Compound & Symmetry & System & experiment & Theory & Remark & low-frequency dielectric constant \\
\hline
MgAl₂O₄ & Cmcm, #63 & +2.25% [100] uniaxial strain & unstrained MgAl2O4 (spinel, Fd-3m): static permittivity 8.3 (single crystal, 298 K) & DFT-r2SCAN & - & 16 \\
BaMgBiF & P4/nmm & +1% biaxial strain in the (001) plane & - & r²SCAN+D3(BJ) & - & 15 \\
CsBrF₆ & R3̄m, #166 & same cell size and shape as CsClF₆ & - & DFT-PBEsol & - & 6 \\
tetragonal scheelite BiVO₄ & - & - & BiVO4 (monoclinic scheelite): static permittivity 68 (ceramic, at microwave frequency) & r²SCAN+D3(BJ) & - & 61 \\
SrIn₂O₄ & C2, #5 & - & SrIn2O4 (Pnma): static permittivity 12.3 (polycrystal, 96.5% dense, microwave dielectric measurement) & DFT-r2SCAN & - & 11 \\
ZrNiGe half-Heusler & - & - & - & DFT-PBEsol & doubtful & 25 \\
PoGa2S4 & I4/m & +3.6% biaxial strain in the (001) plane, other dimensions held & - & DFT-PBEsol & - & 13 \\
Ca₂V₂O₇ & P1̄, #2 & under uniaxial strain of +3% in the [010] direction, other dimensions fixed & - & DFT-r2SCAN & - & 15 \\
AlGaSSe2 & Cc & - & - & DFT-r2SCAN & - & 7 \\
AgInTe₂ & I4̄2m, #121 & -0.5% isotropic strain within the (110) plane & unstrained AgInTe2 (I-42d): static permittivity 8.1 (300 K, E perpendicular to [111]) & DFT-r2SCAN & - & 11 \\
SrSnO₃ & Imma, #74 & shear strain of +2.25% between the [010] and [100] directions & unstrained SrSnO3 (perovskite, Pnma): static permittivity 18 (ceramic, 293 K, at 1 MHz) & DFT-r2SCAN & - & 18 \\
Ca₂MgSe₃ & Immm, #71 & - & - & r²SCAN+D3(BJ)-ATM & - & 19 \\
MgSbAs & Pna21 & - & - & DFT-PBEsol & doubtful & 13 \\
Rb₂NbSeCl₅ & I4mm, #107 & external pressure of 4 GPa & - & DFT-r2SCAN & - & 7 \\
CsLiZrF₆ & P312, #149 & - & - & DFT-r2SCAN & - & 6 \\
Hf₂ZrSeS₅ & Cm, #8 & - & - & DFT-PBEsol & doubtful & 38 \\
MgCd₃SeS₃ & R3m, #160 & - & - & r²SCAN+D3(BJ)-ATM & - & 8 \\
LuScNb₂O₈ & Cm, #8 & - & - & DFT-PBEsol & - & 26 \\
PbGe₂Te₃ & Cm, #8 & -2% isotropic strain within the (001) plane & - & DFT-r2SCAN & doubtful & 49 \\
K₃Cu₃P₂ & R3̄m, #166 & - & - & r²SCAN+D4 & - & 11 \\
TiGe₃C₄ & P3m1, #156 & - & - & DFT-PBEsol & - & 15 \\
Mg₂CdZnTe₄ & Pmm2, #25 & shear strain of +3.38% between the [010] and [100] directions & - & DFT-PBEsol & - & 10 \\
LiAg₃TiS₄ & P4̄3m, #215 & - & - & PBEsol+U & - & 19 \\
BaSrSi₈O₁₈ & P312, #149 & - & - & DFT-r2SCAN & - & 8 \\